When Ga4P2AsSb (Cm) is calculated with GW (G0W0@PBE), the calculated smallest valence-to-conduction band gap at the same k-point is 0.795 eV.

We ran PBE0@PBE on tetragonal Pb2BiTaO6 (I4/m) and found that its calculated smallest valence-to-conduction band gap at the same k-point is 3.493 eV.

When tetragonal LaLiOS (P4/nmm) is calculated with SCAN, the calculated smallest valence-to-conduction band gap at the same k-point is 3.696 eV.

When monoclinic titanium orthosilicate (P2) (+3% biaxial strain in the (100) plane, other dimensions held) is calculated with B3LYP, the calculated smallest valence-to-conduction band gap at the same k-point is 5.768 eV.

When monoclinic In2AlAs3 (Pm) (-2.4% uniaxial strain along [100]) is calculated with MS2, the calculated smallest valence-to-conduction band gap at the same k-point is 0.670 eV.

We ran WC on chalcopyrite zinc germanium arsenide (remark: doubtful: the gap is so narrow that the bands may be crossed or inverted) and found that its calculated smallest valence-to-conduction band gap at the same k-point is 0.041 eV. Measurements on it find a band gap of 1.15 eV (chalcopyrite, at Γ).

We ran HSEsol on tetragonal Ba2ZrTiO6 (P4mm) and found that its calculated smallest valence-to-conduction band gap at the same k-point is 3.966 eV.

We ran DFT (LDA) on rhombohedral Ga2AlN3 (R3) and found that its calculated smallest valence-to-conduction band gap at the same k-point is 2.740 eV. As measured, Ga2AlN3 (alloy, P63mc) has a band gap of 4.09 eV (film, photoluminescence peak).

We ran HSE06+D3(BJ) on rhombohedral LaAuO2 (R-3m) (at 10 GPa) and found that its calculated smallest valence-to-conduction band gap at the same k-point is 3.671 eV.

We ran DFT-PBEsol on AlN (Fm-3m) and found that its calculated smallest valence-to-conduction band gap at the same k-point is 5.653 eV. Experiment gives AlN (F-43m) a smallest direct gap of 5.93 eV (film, spectroscopic ellipsometry).

When GaHfN2F (P-6m2) is calculated with DFT-HSE06, the calculated smallest valence-to-conduction band gap at the same k-point is 2.851 eV.

We ran LAK on monoclinic SnCO4 (Cc) and found that its calculated smallest valence-to-conduction band gap at the same k-point is 3.159 eV.